| Compound | Space group | Case | Method | Remark | Result | measured |
|---|---|---|---|---|---|---|
| Rb2PbCd2Se4 | C2/m | +2% uniaxial strain along [010] | r2SCAN meta-GGA | - | calculated bandgap energy 1.64 eV | - |
| tetragonal beryllium zinc telluride BeZnTe2 | P-4m2 | uniaxial [110] strain of +1.6% | PET-OMat-S (machine-learned potential) | - | mean atomic volume 26.2 Å³/atom | - |
| hexagonal SrCaNCl | P63mc | - | DFT (PBEsol) | - | mean atomic volume 20.4 Å³/atom | - |
| tetragonal Zr2Co intermetallic | I4/mmm | - | r²SCAN+SOC | - | net spin moment 0.49 Bohr magnetons per atom | - |
| orthorhombic titanium tungsten molybdenum silicide TiW2MoSi8 | Pmmm | - | DFT (PBEsol) | - | mean atomic volume 13.4 Å³/atom | - |
| cubic scandium platinum oxide Sc3PtO | Pm-3m | - | MACE-MPA-0 (machine-learned potential) | - | Hill shear modulus 51.86 GPa; modulus of elasticity (Hill average) 135.1 GPa; single-crystal elastic constant C11 165.9 GPa; single-crystal elastic constant C12 87.89 GPa; single-crystal elastic constant C44 62.74 GPa; VRH Poisson's ratio 0.302 | - |
| Y2Au2Te | P-6m2 | - | MN15-L | - | near-Fermi-level density of states (DOS, window half-width ≈ 0.2 eV) 1.068 states/eV per atom | - |
| rhombohedral scandium indium nitride ScInN | R-3m | - | SevenNet-0 (machine-learned potential) | - | mean atomic volume 20.4 Å³/atom | - |
| trigonal Al2CF2 | P-3m1 | - | PBE0 | - | calculated bandgap energy 2.92 eV | - |
| orthorhombic Ca5TeSe4 | Immm | - | r2SCAN meta-GGA | - | calculated bandgap energy 2.18 eV | - |
| Ba3SrCl4Br4 | I4mm | - | DFT (PBEsol) | - | formation energy per atom -2.50 eV/atom | - |
| rhombohedral BaRhZn2 intermetallic | R3m | - | DFT (PBEsol) | without LO-TO splitting | ω_max(Γ) 224 cm-1 | - |
| monoclinic ZnGePSb | Cc | - | GLLB-SC | - | calculated bandgap energy 0.85 eV | - |
| tetragonal calcium palladium arsenide CaPd2As2 | I4/mmm | - | DFT (PBEsol) | - | single-crystal elastic constant C33 155.8 GPa; single-crystal elastic constant C44 33.61 GPa; VRH Poisson's ratio 0.367; longitudinal sound speed in the polycrystalline material 4.414 km s⁻¹; transverse wave speed cT in a polycrystalline solid 2.026 km s⁻¹; elastic Debye temperature θD 256.5 K | Debye temperature = 276 K (ThCr2Si2-type, collapsed tetragonal, single crystal, calorimetric, low-temperature heat capacity) |
| orthorhombic barium aluminum sulfide BaAl2S4 | Ama2 | - | r2SCAN meta-GGA | without LO-TO splitting | ω_max(Γ) 488 cm-1 | - |
| AlSb | F-43m | - | AFQMC | - | cohesive energy per atom 3.480 eV/atom | cohesive energy = 3.52 eV per atom |
| hexagonal NbNiCuAl intermetallic | P63mc | - | DFT (PBEsol) | - | mean atomic volume 13.6 Å³/atom | - |
| monoclinic barium strontium zinc oxide BaSr2Zn3O6 | C2 | at 6 GPa | HSE06 hybrid DFT | - | calculated bandgap energy 4.09 eV | - |
| Ti2MoSb | P4/mmm | - | DFT-LDA | - | lowest optical phonon frequency at Γ (imaginary shown as negative) 135.1 cm-1 | - |
| cubic yttrium aluminum fluoride YAlF6 | Fm-3m | - | PET-OMat-S (machine-learned potential) | - | mean atomic volume 16.1 Å³/atom | - |
| rhombohedral MgCu3S2Te2 | R3m | - | rev-vdW-DF2 | - | near-Fermi-level density of states (DOS, window half-width ≈ 0.2 eV) 0.564 states/eV per atom | - |
| tetragonal GdIr2Ga2 intermetallic | I4/mmm | uniaxial [001] strain of +1% | PET-OMat-S (machine-learned potential) | - | lowest optical phonon frequency at Γ (imaginary shown as negative) 65.03 cm-1 | - |
| rhombohedral sodium molybdenum chloride NaMoCl6 | R-3 | uniaxial [0001] strain of +2% | r2SCAN meta-GGA | - | strain averaged over the two transverse directions -0.541 % | - |
| rock salt ScSe | - | (001)-plane biaxial strain: -2% | DFT-LDA | - | near-Fermi-level density of states (DOS, window half-width ≈ 0.2 eV) 0.545 states/eV per atom; average Fermi velocity 7.003 10⁵ m/s; strain energy per atom 14.37 meV atom⁻¹; direction-averaged in-plane stress σip (positive for tension) -6.170 GPa | - |
| Sr2Ag2AsPO8 | Amm2 | - | HSE06 hybrid DFT | - | average distance between P and its 4 nearest neighbours 1.548 Å | - |
| tetragonal strontium magnesium palladium germanide SrMgPdGe2 | I-4m2 | +4.5% shear deformation between [100] and [001] | mBEEF | - | near-Fermi-level density of states (DOS, window half-width ≈ 0.2 eV) 0.330 states/eV per atom; strain energy per atom 5.516 meV atom⁻¹; shearing stress (τ) 2.322 GPa | - |
| trigonal scandium aluminum nitride ScAlN2 | P3m1 | at 7.5 GPa | DFT (PBEsol) | - | mean atomic volume 11.7 Å³/atom | - |
| cubic cesium rubidium zinc telluride CsRbZnTe | F-43m | - | PBEsol+D3(BJ) | - | single-crystal elastic constant C44 14.15 GPa; VRH Poisson's ratio 0.308; longitudinal sound speed in the polycrystalline material 2.421 km s⁻¹; transverse wave speed cT in a polycrystalline solid 1.276 km s⁻¹; elastic Debye temperature θD 127.6 K | - |
| monoclinic NiPtPd8Bi2 intermetallic | C2/m | at 3 GPa | r2SCAN meta-GGA | - | mean atomic volume 15.8 Å³/atom | - |
| rhombohedral InAl4N2As3 | R3m | - | revTPSS | doubtful: it includes the strain energy of another functional's geometry | formation energy per atom -0.25 eV/atom | - |
| tetragonal Ti2ZnSn intermetallic | P4/mmm | - | HSE06 hybrid DFT | - | lowest optical phonon frequency at Γ (imaginary shown as negative) 150.2 cm-1 | - |
| N | P63/mmc | at 1.5 GPa | HSE06+D3 | - | calculated bandgap energy 8.71 eV | N2 (Pa-3): optical gap = 8.5 eV (film, 6 K, VUV absorption) |